Task: estimate the r2SCAN+D3(BJ) result for ordered Bi2S1.5Te1.5 (Cm, monoclinic) (under biaxial strain of +3% in the (0001) plane, other dimensions fixed).
Answer: mean NN distance 2.990 Å, min. Te–1NN distance 3.043 Å and distance from Te to its farthest first-shell neighbor 3.052 Å

Task: estimate the r²SCAN result for Cu8 Pb1 Pt6 Sn1 (P-1, triclinic) (-1.5% (001) biaxial strain).
Answer: average volume per atom 14.2 Å3/atom

Task: estimate the GGA-PBEsol result for Ge1 Mg1 P2 (I-42d, tetragonal).
Answer: effective mass of electrons 0.35 m_e

Task: estimate the vdW-DF result for KTlO (C2/m) (-0.8% uniaxial strain along [100]).
Answer: average volume per atom 25.6 Å3/atom
When unstrained KTlO (C2/m) is measured, the volume is 23.41 Å³/atom (diffraction).

Q: What does rSCAN give for Mo1 Nb2 Ti1 (P4/mmm, tetragonal)?
A: The DOS within ~0.2 eV of EF is 1.273 states/eV per atom and the ⟨vF⟩ is 3.974 10⁵ m/s.

Q: What does PET-OMat-S (machine-learned potential) give for Mn1 Ni4 Pt2 (C2/m, monoclinic) (remark: without LO-TO splitting)?
A: The highest phonon wavenumber at q = 0 (without LO–TO splitting) is 268 cm^-1.

Task: estimate the mBEEF result for Al1 In1 P1 Sb1 (P-4m2, tetragonal).
Answer: average volume per atom 27.2 Å3/atom

Task: estimate the r2SCAN+rVV10 result for Ba2 Cl2 Cu1 O2 (I4/mmm, tetragonal) (in the Sr2CuO2Cl2 lattice).
Answer: DOS within ~0.2 eV of EF 0.114 states/eV per atom

Task: estimate the PET-OMat-S (machine-learned potential) result for Mg4Pt2PdZn (R-3m) (remark: without LO-TO splitting).
Answer: highest phonon wavenumber at q = 0 (without LO–TO splitting) 286 cm^-1

Task: estimate the PET-OMat-S (machine-learned potential) result for Mn8 Sn1 (I4/mmm, tetragonal).
Answer: bulk modulus K 198 GPa

Task: estimate the DD-PBE0 result for SrPbCl6 (R-3).
Answer: calculated smallest direct gap 3.797 eV

Q: What does GGA-PBEsol give for Ge2 In2 Ti1 V3 (P3m1, trigonal)?
A: The average volume per atom is 17.3 Å3/atom.

Q: What does GGA-PBEsol give for Mg1 O4 Sr1 (C2, monoclinic) (+1.5% (100) biaxial strain)?
A: The effective mass of electrons is 1.31 m_e.

Task: estimate the HSE06+D3(BJ) result for C2 Cu1 N3 (Cmcm, orthorhombic).
Answer: calculated band gap Eg 3.42 eV

Q: What does r²SCAN give for Hg1 Se1 (R3m, rhombohedral)?
A: The density ρ is 7.811 g/cm³, the mean NN distance is 2.681 Å, the a is 4.379 Å, the c is 32.21 Å and the mean Hg-site bond distance (CN = 4) is 2.682 Å.
Experiment gives Hg1 Se1 (tiemannite, F-43m) a density of 8.239 g/cm³ (calculated from X-ray cell).

Task: estimate the vdW-DF-cx result for Ba1 Mn2 Pb2 (I4/mmm, tetragonal).
Answer: magnetic moment per atom 0.00 μ_B/atom

Q: What does r²SCAN give for Eu1 Ni4 Sb2 (I4/mcm, tetragonal)?
A: The ΔHf is -0.40 eV atom⁻¹.

Task: estimate the GGA-PBEsol result for Ag1 Cr3 O8 (C2/m, monoclinic) (remark: doubtful).
Answer: largest on-site spin moment 2.436 μB

Task: estimate the PBEsol+SOC result for Cl6 Co1 K1 Y1 (P312, trigonal).
Answer: largest on-site spin moment 2.465 μB and maximum magnitude of the site-projected orbital moment 1.025 μB

Q: What does EAM (force field) give for Mo6 Ta1 (I4/mmm, tetragonal)?
A: The elastic constant C44 is 109.4 GPa, the Poisson's ratio from the Hill-averaged bulk and shear moduli is 0.304, the polycrystalline P-wave velocity is 5.976 km s⁻¹, the S-wave velocity of the polycrystalline material is 3.171 km s⁻¹ and the θD from the mean sound velocity is 419.5 K.

Task: estimate the CHGNet 0.3.0 (machine-learned potential) result for Br5 Cs1 Sn2 (I4/mcm, tetragonal) (uniaxial strain ∥ [110]: -1.5%).
Answer: energy relative to the unstrained structure 0.224 meV/atom and longitudinal stress in uniaxial tension (+) or compression (−) -0.109 GPa

Q: What does r²SCAN give for Sn3CGe2 (P-4m2) (-0.75% uniaxial strain along [001])?
A: The a is 4.078 Å, the c is 17.31 Å, the density ρ is 5.922 g/cm³, the mean NN distance is 2.460 Å, the min. Sn–1NN distance is 2.331 Å and the distance from Sn to its farthest first-shell neighbor is 2.595 Å.

Q: What does GGA-PBEsol give for NiCo6Pt (P-6m2)?
A: The ΔHf is -0.04 eV atom⁻¹.

Q: What does PET-MAD-S 1.6 (machine-learned potential) give for Ba1 Ca2 Si4 Sr1 Zn4 (C2/m, monoclinic)?
A: The ΔHf is -0.52 eV atom⁻¹.